Calculations on CaHfSb₂ [#166] with r²SCAN-L (remark: doubtful: it includes the strain energy of another functional's geometry) yield an enthalpy of formation of -0.9 eV/atom.
With HSE, we obtain for Ca₄AgAuO₆ [#12] (1/1 SL) a DOS near EF (about ±0.4 eV) of 0.077 states/eV per atom.
Calculations on Pb3SnO [Pm-3m] with r²SCAN+rVV10 yield a DOS near EF (about ±0.4 eV) of 0.288 states/eV per atom.
Calculations on InGaAl₂Sb₂As₂ [#3] (1/1 SL) with HSE yield a calculated band gap of 0.0 eV.
With SCAN+rVV10, we obtain for rutile NbO₂ (remark: doubtful: it includes the strain energy of another functional's geometry) an enthalpy of formation of -2.8 eV/atom. Experimentally, it has a formation enthalpy of -797 kJ/mol (rutile type).
With GGA-PBEsol, we obtain for PtAuIn₃ [#13] (2/2 SL) an enthalpy of formation of -0.3 eV/atom.
With PBEsol+U, we obtain for zircon GdVO₄ a magnetic moment of 1.2 μB/atom.
Calculations on USi2 [I41/amd] with GGA-PBEsol yield an enthalpy of formation of -0.3 eV/atom. In the lab, USi2 (I41/amd) shows a formation enthalpy of -131 kJ/mol (direct-reaction calorimetry).
With HSE, we obtain for CaCu₂Sn₂ [#12] a calculated band gap of 0.0 eV.
With LDA, we obtain for ZrMoSe₄ [#8] a DOS near EF (about ±0.4 eV) of 0.614 states/eV per atom.
With HSE, we obtain for VTe₂ [#164] a DOS near EF (about ±0.4 eV) of 0.407 states/eV per atom, a near-EF spin polarization of 36.58 % and a highest spin moment of any atom of 1.951 μ_B.
With r²SCAN, we obtain for Sc2Ti2GaGe [P4/nmm] (2 + 2 superlattice) a V/N of 19 Å³/atom.